compound, symmetry, case, method, theoretical band gap [eV], measured
altaite (PbTe), -, "(001) slab, 16.1 Å film", DFT (r2SCAN), 1.06, "bulk PbTe (rock salt, Fm-3m): band gap = 0.19 eV (4 K, earlier experiment)"
rhombohedral sodium lithium niobium oxide NaLiNb2O6, R3, -, DFT (LDA), 3.20, -